DFT results

Calculations on PtPd2NiSi4 (space group Pm) (+1% biaxial strain in the (001) plane) with GGA-PBE yield an average volume per atom of 14.7 Å³/atom. With rev-vdW-DF2, we obtain for SnWSe4 (space group P3m1) (at 4 GPa) an average volume per atom of 21.6 Å³/atom. Calculations on ZrTi3Se8 (space group P-4m2) with r²SCAN yield an average volume per atom of 24.2 Å³/atom. Calculations on PtZrS2Se2 (space group P2/m) with PBE+D3(BJ) yield an average volume per atom of 21.3 Å³/atom. Calculations on MgSn5O6 (space group Cm) with r2SCAN+D3(BJ) yield an average volume per atom of 17.0 Å³/atom. With PET-OMat-S (machine-learned potential), we obtain for C38-type AlMnGe (-3% uniaxial deformation along [001]) an average volume per atom of 14.6 Å³/atom. As measured, unstrained AlMnGe (P4/nmm) has a volume of 15.15 Å³/atom (diffraction). Calculations on HfWSe4 (space group P-6m2) with optB88-vdW yield an average volume per atom of 23.3 Å³/atom. Calculations on PbZnS2 (space group P4/mmm) with PET-OMat-S (machine-learned potential) yield an average volume per atom of 22.5 Å³/atom. With GGA-PBEsol, we obtain for NiCrP2 (space group P-3m1) an average volume per atom of 12.1 Å³/atom. Calculations on SiNbCN (space group R3m) with GGA-PBEsol yield an average volume per atom of 9.4 Å³/atom. With GGA-PBEsol, we obtain for VZr5N6 (space group C2/m) an average volume per atom of 11.4 Å³/atom. Calculations on MoV4Ti (space group F-43m) (+1.6% uniaxial deformation along [001]) with GGA-PBE yield an average volume per atom of 14.6 Å³/atom.